We ran DFT-PBEsol on CdBeSi2As4 (#82) (remark: doubtful) and found that its mean electronic relative permittivity is 12.64 and its long-wavelength refractive index (mean over directions) is 3.555. When BeHgS2 (#8) is calculated with DFT-PBEsol (remark: doubtful), the mean electronic relative permittivity is 7.581 and the long-wavelength refractive index (mean over directions) is 2.753. When Ag3K3Sb2 (#166) is calculated with HLE16, the mean electronic relative permittivity is 5.905 and the long-wavelength refractive index (mean over directions) is 2.430. When BaCdOPo (P63mc) is calculated with r2SCAN+D3(BJ)-ATM (remark: doubtful), the mean electronic relative permittivity is 6.439 and the long-wavelength refractive index (mean over directions) is 2.538. We ran DFT-PBEsol on Sb2Te5 (#43) (on the lattice of As2Te5) (remark: doubtful) and found that its mean electronic relative permittivity is 18.16 and its long-wavelength refractive index (mean over directions) is 4.261. When V2CuLiMg2O8 (#38) is calculated with DFT-PBEsol, the mean electronic relative permittivity is 4.757 and the long-wavelength refractive index (mean over directions) is 2.181. When Al5P3Se3 (#25) is calculated with DFT-PBEsol (remark: doubtful), the mean electronic relative permittivity is 7.356 and the long-wavelength refractive index (mean over directions) is 2.712. When Sr2LaTaSe6 (R-3) is calculated with DFT-r2SCAN (remark: doubtful), the mean electronic relative permittivity is 8.536 and the long-wavelength refractive index (mean over directions) is 2.922. We ran r2SCAN+D3(BJ)-ATM on Cd2Si2P3As (C2) and found that its mean electronic relative permittivity is 10.01 and its long-wavelength refractive index (mean over directions) is 3.164. When CaS3 (calcium trisulfide) (#113) is calculated with DFT-r2SCAN, the mean electronic relative permittivity is 6.432 and the long-wavelength refractive index (mean over directions) is 2.536. We ran DFT-r2SCAN on Ba2SeS2 (#36) and found that its mean electronic relative permittivity is 5.844 and its long-wavelength refractive index (mean over directions) is 2.417. When LiGaC (F-43m) is calculated with DFT-PBEsol, the mean electronic relative permittivity is 8.680, the long-wavelength refractive index (mean over directions) is 2.946 and the birefringence (extraordinary less ordinary index) is 0.000. We ran BLYP on LiInO2 (lithium indium oxide) (#122) and found that its mean electronic relative permittivity is 3.901, its long-wavelength refractive index (mean over directions) is 1.975 and its birefringence (extraordinary less ordinary index) is 0.045. When RbPbI3 (Pnma) is measured, the electronic permittivity is 4.82 (film, refractive index from interference). We ran DFT-PBEsol on RbPbI3 (I4/mcm) and found that its mean electronic relative permittivity is 5.699 and its long-wavelength refractive index (mean over directions) is 2.387. We ran DFT-PBEsol on CsO4Br (#216) and found that its mean electronic relative permittivity is 2.377, its long-wavelength refractive index (mean over directions) is 1.542, its birefringence (extraordinary less ordinary index) is 0.000 and its lowest optical phonon at the zone centre (negative if imaginary) is -46.70 cm⁻¹. We ran r2SCAN+D4 on CdMgSSe (#156) (at 3 GPa) and found that its mean electronic relative permittivity is 4.824 and its long-wavelength refractive index (mean over directions) is 2.196. When ordered Sr0.25Ca0.75O (#221) (+3% biaxial strain in the (001) plane, other dimensions held) is calculated with EV93, the mean electronic relative permittivity is 3.645, the long-wavelength refractive index (mean over directions) is 1.909 and the birefringence (extraordinary less ordinary index) is 0.009. We ran r2SCAN+D3(BJ)-ATM on Zn4CdS3Se2 (#160) (on the lattice of MgZn4S3Se2) and found that its mean electronic relative permittivity is 5.813 and its long-wavelength refractive index (mean over directions) is 2.411. We ran DFT-PBEsol on Mg2SrAs2 (#139) (remark: doubtful) and found that its mean electronic relative permittivity is 11.12 and its long-wavelength refractive index (mean over directions) is 3.334. We ran DFT-PBEsol on CaCdBa2Se4 (#10) (on the lattice of Ba2SrCaSe4) (remark: doubtful) and found that its mean electronic relative permittivity is 6.861 and its long-wavelength refractive index (mean over directions) is 2.619. We ran DFT-PBEsol on Cd3AsBr2Cl (Pm) (remark: doubtful) and found that its mean electronic relative permittivity is 5.199 and its long-wavelength refractive index (mean over directions) is 2.280. When B2AsP (Cm) is calculated with r2SCAN+D3(BJ), the mean electronic relative permittivity is 8.936 and the long-wavelength refractive index (mean over directions) is 2.989. We ran DFT-r2SCAN on LiY4LaS8 (#82) and found that its mean electronic relative permittivity is 7.057, its long-wavelength refractive index (mean over directions) is 2.656 and its birefringence (extraordinary less ordinary index) is 0.011. We ran DFT-PBEsol on NaAlSn2O6 (R3) and found that its mean electronic relative permittivity is 4.179 and its long-wavelength refractive index (mean over directions) is 2.044.